First-principles data

Experiment gives CuWO4 (P-1) a = 4.71, b = 5.845, c = 4.888 Å (on the paper's own axes) and a density of 7.5 g/cm³ (298 K). HSE06 gives triclinic CuWO₄ (remark: not the ground state) a lattice constant a of 4.798 Å, a b-axis lattice constant of 4.876 Å, a lattice constant c of 5.944 Å, a D_calc of 7.563 g/cc, an average nearest-neighbor distance of 1.844 Å and a smallest interatomic separation of 1.758 Å. r2SCAN predicts that Ca5PdAg4 (P4/mmm) has a lattice constant a of 3.639 Å, a lattice constant c of 18.30 Å, a D_calc of 5.057 g/cc, an average nearest-neighbor distance of 3.145 Å and a smallest interatomic separation of 3.070 Å.